[SevenNet-0 (machine-learned potential)] orthorhombic InGa2As3 [Imm2], under uniaxial strain of +1.5% in the [001] direction: total energy per atom referenced to zero strain = 0.847 meV/atom, σ_uniaxial (tensile > 0) = 0.727 GPa
[GGA-PBE] AlNbC2 [P63mc] (remark: doubtful): average Al-site bond length (4 nearest neighbors) = 2.061 Å
[GGA-PBEsol] calcite-type CrBO3: maximum local spin moment = 2.340 μB
[PET-OMat-S (machine-learned potential)] trigonal Al2AsSb [P3m1]: GH = 31.60 GPa, Young's modulus E in the Hill approximation = 79.88 GPa, elastic stiffness constant C11 = 101.2 GPa, elastic stiffness constant C12 = 37.73 GPa, elastic stiffness constant C13 = 28.14 GPa, elastic stiffness constant C33 = 117.0 GPa
[GGA-PBE] cubic SiSn [Fm-3m], +1.5% equibiaxial strain in (001): average DOS within approximately ±0.2 eV of the Fermi level = 0.553 states/eV per atom, ⟨vF⟩ = 12.47 10⁵ m/s, total energy per atom referenced to zero strain = 5.821 meV/atom, ⟨σ∥⟩ (tension positive) = 2.566 GPa
[GGA-PBE] Ni3S2 [R32], -1.5% biaxial strain in the (0001) plane: cell parameter a = 5.637 Å, unit-cell parameter c = 7.215 Å, theoretical density = 6.026 g/cm³, average nearest-neighbor distance = 2.224 Å, shortest Ni–X distance (X in the first shell) = 2.224 Å, maximum first-shell Ni–neighbour separation r_max = 2.518 Å; vs expt.: unstrained Ni3S2 (heazelwoodite, rhombohedral, R32): a = 5.746, c = 7.134 Å; unstrained Ni3S2 (heazlewoodite, R32): density = 5.82 g/cm³ (directly measured, natural mineral)
[HSE06@PBE] B2AlSb3 [C2221]: calculated VBM–CBM gap = 0.89 eV
[GGA-PBE] cubic KHgCl3 [Pm-3m] (remark: doubtful): average DOS within approximately ±0.2 eV of the Fermi level = 0.078 states/eV per atom
[mBJ] monoclinic LiCoF4 [P21/c], under uniaxial strain of +2% in the [010] direction: maximum local spin moment = 3.318 μB; vs expt.: LiCoF4 (P21/c): ordered moment = 3.62 μB (for Co, at 2 K, by neutron diffraction, on a powder)
[GGA-PBE] monoclinic HfZrTi2Si2Ge2 [Pm]: average volume per atom = 16.8 Å³ per atom
[PET-OMAD-S (machine-learned potential)] AgLiSe [P4/mmm] (remark: without LO-TO splitting): highest phonon wavenumber at q = 0 (without LO–TO splitting) = 289 cm⁻¹
[DFT-LDA] NbRu2IrO8 [Cmm2], +2% uniaxial strain along [001]: average volume per atom = 10.6 Å³ per atom
[GGA-PBEsol] orthorhombic WHfSi2 [Pmc21] (remark: doubtful: it includes the strain energy of another functional's geometry): ΔHf = -0.38 eV/atom
[WC] β-Ge3N4 [P63/m], started as P63: calculated smallest valence-to-conduction band gap at the same k-point = 1.805 eV
[GGA-PBEsol] CdMnSe2 [I41/amd]: net magnetization = 0.00 μB/atom
[r²SCAN] tetragonal Sr2HfRuO6 [P4/mbm], -2% equibiaxial strain in (001): average DOS within approximately ±0.4 eV of the Fermi level = 0.334 states/eV per atom, total energy per atom referenced to zero strain = 12.26 meV/atom, ⟨σ∥⟩ (tension positive) = -7.875 GPa
[WC] L12 VPt3, -1.5% equibiaxial strain in (111): average DOS within approximately ±0.2 eV of the Fermi level = 1.099 states/eV per atom, ⟨vF⟩ = 2.607 10⁵ m/s, spin polarization near the Fermi level = 72.38 %, maximum local spin moment = 1.404 μB; vs expt.: unstrained VPt3 (phase not stated): ordered moment = 1 μB (for V, 1.7 K, atomically ordered)
[SevenNet-0 (machine-learned potential)] Li5FBr4 [I4/mmm]: ΔHf = -1.75 eV/atom
[optB86b-vdW] trigonal PdNi3Si2 [P-3m1], at 4.5 gigapascals: average DOS within approximately ±0.2 eV of the Fermi level = 0.536 states/eV per atom
[PET-OMat-S (machine-learned potential)] ZrS2, sheet: average in-plane Young's modulus Y2D = 69.46 N/m
[GGA-PBEsol] SnSeTe, sheet: average nearest-neighbor distance = 2.795 Å, thickness between the outermost atoms = 3.393 Å, cell parameter a = 3.905 Å, average Sn-site bond length (6 nearest neighbors) = 2.824 Å
[HSE] CuGaBr4, sheet: calculated smallest valence-to-conduction band gap at the same k-point = 1.821 eV
[r²SCAN] cubic In2SiF6 [Fm-3m] (remark: doubtful): mh* (harmonic average over directions) = 4.986 m₀
[PBE+U] Ni2BiGaO5 [Cmcm]: net magnetization = 0.00 μB/atom